CdLi₂Ge [Fm3̄m, No. 225]
functional: DFT-PBEsol
density of states within about 0.2 eV of the Fermi energy: 0.327 states/eV per atom

AlGaO₃ [R32, No. 155], at 2.5 GPa
functional: DFT-PBE
remark: without LO-TO splitting
highest-frequency Γ mode without LO–TO splitting: 692 cm-1

Pd3In [Pm-3m]
functional: PET-OMAD-S (machine-learned potential)
cell volume per atom: 15.6 A^3/atom

Sc₂GeSnO₇ [Cm, No. 8]
functional: DFT (r2SCAN)
remark: doubtful
hole effective mass (harmonic mean over directions): 2.303 m_e

BiNaO₂ [P4mm, No. 99]
functional: vdW-DF-cx
remark: doubtful
hole effective mass (harmonic mean over directions): 1.681 m_e

paraelectric lithium niobate
functional: PET-OMAD-S (machine-learned potential)
cell volume per atom: 10.6 A^3/atom
experiment: volume 10.29 Å³/atom (diffraction)

InCd₃ [Pm3̄m, No. 221]
functional: DFT (r2SCAN)
density of states within about 0.2 eV of the Fermi energy: 0.325 states/eV per atom
mean carrier speed at the Fermi energy: 14.76 10⁵ m/s

HgCd₂S₂Te [P3m1, No. 156]
functional: PBE+D3(BJ)
formation energy: -0.41 eV per atom